Computed values

When the V_K⁰ defect in KPd₂O₃ (R3̄m, No. 166) (periodic cell with 24 atoms) is calculated with PW91 (remark: doubtful: the moment doesn't fit the electron count, so bands are partly filled on this k-mesh), the net spin moment of the cell is 0.500 μB and the largest spin moment on one atom is 0.071 μB.
We ran PBE on the (001) surface of rock-salt AgCl (Fm-3m) (5.6 Å film) and found that its mean distance to the nearest neighbour is 2.740 Å, its distance between the film's outermost nuclei is 3.017 Å and its shortest distance between two atoms is 2.740 Å.
We ran PBEsol on hexagonal-diamond Ge (P63/mmc) and found that its volume is 23.5 Å³/atom. In the lab, Ge (Fd-3m) shows a volume of 22.64 Å³/atom (298 K, diffraction).
When the (11-20) surface of TiS (P-6m2) (8.1 Å film) is calculated with PBEsol, the density of states within about 0.2 eV of the Fermi level is 0.928 states/eV per atom.
We ran HSE06@PBE on the W_Mo⁰ defect (site 3 of 3) in WMo₃Se₄Te₄ (P3m1, No. 156) (periodic cell with 36 atoms) and found that its calculated widest gap near the Fermi level is 0.894 eV and its calculated gap between filled and empty levels is 0.894 eV.
When 9R-ZnS (R3m, No. 160) is calculated with PBEsol, the volume is 19.2 Å³/atom. Experiment gives ZnS (10-layer polytype, P63mc) a volume of 19.76 Å³/atom (diffraction).
When NaCl-type YSe is calculated with r2SCAN, the density of states within about 0.4 eV of the Fermi level is 0.476 states/eV per atom.
When the S_Se⁰ defect in Mo₂S₃Se (Pmn2₁, No. 31) (periodic cell with 24 atoms) is calculated with HSE06, the calculated widest gap near the Fermi level is 1.328 eV and the calculated gap between filled and empty levels is 1.328 eV. In experiments on Mo2S3Se (alloy, P63/mmc), the optical gap is 1.79 eV (1 layer, photoluminescence).